DFT results

PET-MAD-S 1.6 (machine-learned potential) predicts that Cs₂LiYCl₆ [#123] (P4/mmm order with 67% unlike pairs) has a mean atomic volume of 29.5 Å³ per atom. When Cs2LiYCl6 (Fm-3m) is measured, the volume is 28.82 Å³/atom (diffraction).
PBE predicts that KScO₂ [#166] has a mean atomic volume of 14.0 Å³ per atom.
PET-OMAD-S (machine-learned potential) predicts that Cu₄Zn₄AsP₃ [#215] (-1.5% biaxial strain in the (001) plane) has a mean atomic volume of 14.9 Å³ per atom.
PBEsol predicts that rutile TiO₂ [#136] (+1.5% biaxial strain in the (001) plane) has a mean atomic volume of 10.5 Å³ per atom. Measurements on unstrained TiO2 (P42/mnm) find a volume of 10.38 Å³/atom (diffraction).
PBE+D3(BJ) predicts that In3Al4P3As4 [R3m] (at 1.5 GPa) has a mean atomic volume of 23.7 Å³ per atom.
CHGNet 0.3.0+D3(BJ) (machine-learned potential) predicts that Sn₂GeSe₆ [#12] (+2.4% biaxial strain in the (001) plane) has a mean atomic volume of 24.0 Å³ per atom.
MACE-MPA-0 (machine-learned potential) predicts that Ba₃SrO₂I₄ [#8] (-3.6% uniaxial strain along [010]) has a mean atomic volume of 35.8 Å³ per atom.
PET-MAD-S 1.6 (machine-learned potential) predicts that TiWO₅ [#6] (-3.6% uniaxial strain along [001]) has a mean atomic volume of 11.7 Å³ per atom.
PET-MAD-S 1.6 (machine-learned potential) predicts that Ag₂In₂Si [#8] has a mean atomic volume of 19.9 Å³ per atom.
SevenNet-0 (machine-learned potential) predicts that GaAlN₂O₈ [#5] (-1.6% biaxial strain in the (001) plane) has a mean atomic volume of 11.0 Å³ per atom.
MACE-MPA-0 (machine-learned potential) predicts that Hf₃GeO₈ [#25] has a mean atomic volume of 11.1 Å³ per atom.
PW91 predicts that Li₂CuCl₃ [#164] has a mean atomic volume of 17.0 Å³ per atom.
optB88-vdW gives Ba₂TiNbO₆ [#123] (+1% biaxial strain in the (001) plane) a mean atomic volume of 13.7 Å³ per atom.
PBE gives ordered Hf₀.₅Zr₀.₅O₂ [#115] a mean atomic volume of 11.4 Å³ per atom.
PBE gives Ti₂Mo₂CN₃ [#156] a mean atomic volume of 10.1 Å³ per atom.
SevenNet-l3i5 (machine-learned potential) gives CaB₂PtO₆ [#148] a mean atomic volume of 11.0 Å³ per atom.